{"formula": "AlB5P5As", "sg": "#6", "case": "uniaxial [010] strain of +2%", "xc": "PBEsol", "volume [Å³ per atom]": 13.3}
{"formula": "LaY3Ag4Te8", "sg": "P1", "xc": "HISS", "volume [Å³ per atom]": 30.9}
{"formula": "Ga5P3As2", "sg": "#5", "xc": "MACE-MPA-0 (machine-learned potential)", "volume [Å³ per atom]": 21.9}
{"formula": "Mo2Cr3Fe", "sg": "R-3m", "case": "at 4 GPa", "xc": "PBEsol", "volume [Å³ per atom]": 12.2}
{"formula": "Mg5Se2Te3", "sg": "I-4m2", "case": "-1.6% uniaxial strain along [001]", "xc": "optB88-vdW", "volume [Å³ per atom]": 30.7}
{"formula": "KRhSe2", "sg": "#160", "case": "+1.5% equibiaxial strain in (0001)", "xc": "HSE06", "volume [Å³ per atom]": 23.3}
{"formula": "germanium disulfide", "sg": "#152", "case": "-0.75% equibiaxial strain in (0001)", "xc": "r2SCAN", "volume [Å³ per atom]": 23.1, "measured": "unstrained GeS2 (I-42d): volume = 22.88 Å³/atom (diffraction)"}
{"formula": "Al2Se2Te", "sg": "#109", "case": "at a pressure of 2 GPa", "xc": "PBEsol", "volume [Å³ per atom]": 26.0}
{"formula": "Ta2Mo4C3N3", "sg": "#156", "xc": "PBEsol", "volume [Å³ per atom]": 10.1}
{"formula": "CdZnHg2Se3Te", "sg": "#8", "xc": "HSE06", "volume [Å³ per atom]": 29.2}
{"formula": "W3Zn", "sg": "#223", "xc": "PBEsol", "volume [Å³ per atom]": 15.0}
{"formula": "TiSi2C3", "sg": "P3m1", "case": "+1% biaxial strain in the (10-10) plane", "xc": "rSCAN", "volume [Å³ per atom]": 11.4}
{"formula": "RbIn2TlSe4", "sg": "#187", "case": "+1% equibiaxial strain in (10-10)", "xc": "SCAN+rVV10", "volume [Å³ per atom]": 27.8}
{"formula": "Sr2MgAlIn2", "sg": "#8", "case": "uniaxial [010] strain of +1.5%", "xc": "r²SCAN+D3(BJ)", "volume [Å³ per atom]": 28.5}
{"formula": "Sr6Al4AsP7", "sg": "#1", "xc": "r2SCAN", "volume [Å³ per atom]": 25.2}
{"formula": "Rb2CaZnF6", "sg": "#225", "xc": "HSE06", "volume [Å³ per atom]": 15.9}